Calculated properties

When AgCuS2 in P21/c is calculated with PBE (remark: doubtful), the lattice parameter b is 4.732 Å.

When a 2D form of Au2SO4 is calculated with PBE, the lattice parameter b is 11.32 Å, the mean nearest-neighbor separation is 1.658 Å and the thickness t measured between outermost atomic centres is 1.822 Å.

We ran r2SCAN on PtSn4 in Ccce and found that its lattice parameter b is 11.46 Å, its density is 9.305 g/cm³, its mean nearest-neighbor separation is 2.801 Å, its minimum first-shell coordination distance d_min of Sn is 2.801 Å and its longest Sn–neighbour distance in the first coordination sphere is 2.814 Å. Experiment gives it a = 6.418, b = 11.366, c = 6.384 Å (orthorhombic PtSn4, Ccce setting, diffraction refinement, on the paper's own axes).

When B4N3Sb in Amm2 is calculated with r2SCAN+rVV10 (remark: doubtful), the lattice parameter b is 13.63 Å.

We ran r2SCAN+rVV10 on AuO2 in Fmmm (starting from Fmmm polymorph 1) (remark: doubtful: two programs disagree under rev-vdW-DF2) and found that its lattice parameter b is 6.518 Å and its cell length c is 9.495 Å.

When Ge5C3 in Amm2 (P = 5 GPa) is calculated with PBE, the lattice parameter b is 6.957 Å, the density is 5.666 g/cm³, the mean nearest-neighbor separation is 1.961 Å, the minimum first-shell coordination distance d_min of Ge is 1.979 Å, the longest Ge–neighbour distance in the first coordination sphere is 2.106 Å and the volume strain ε_V is -4.469 %.

We ran PBE on a 2D form of CuCl2 (uniaxially strained in-plane by +1.5%, normal to a shortest lattice vector) and found that its lattice parameter b is 7.791 Å, its mean nearest-neighbor separation is 2.276 Å, its thickness t measured between outermost atomic centres is 2.764 Å, its minimum first-shell coordination distance d_min of Cu is 2.276 Å, its longest Cu–neighbour distance in the first coordination sphere is 2.276 Å and its in-plane transverse strain is -0.070 %.

We ran rVV10 on GaN in Fmm2 (P = 1.5 GPa) (remark: doubtful) and found that its lattice parameter b is 6.040 Å.

When CsRbAu2O4 in Amm2 is calculated with PBEsol, the lattice parameter b is 4.970 Å, the cell length c is 12.24 Å and the density is 6.105 g/cm³.

When InS in Pnnm (relaxed from the Pnnm structure) is calculated with r2SCAN, the lattice parameter b is 10.65 Å, the cell length c is 3.962 Å, the density is 4.901 g/cm³, the mean nearest-neighbor separation is 2.524 Å and the d_min(In–any atom) is 2.524 Å. In experiments on InS (Pnnm), a = 4.451, b = 10.65, c = 3.946 Å (orthorhombic, single crystal, 275 K, single-crystal X-ray diffraction, on the paper's own axes) and the density is 5.18 g/cm³.

When AlBAs2 in Amm2 is calculated with rev-vdW-DF2 (remark: doubtful), the lattice parameter b is 7.088 Å.

When a sheet of AgInI2 (-0.8% uniaxial strain along a shortest lattice vector) is calculated with PBE (remark: doubtful), the lattice parameter b is 9.336 Å and the in-plane transverse strain is 0.202 %.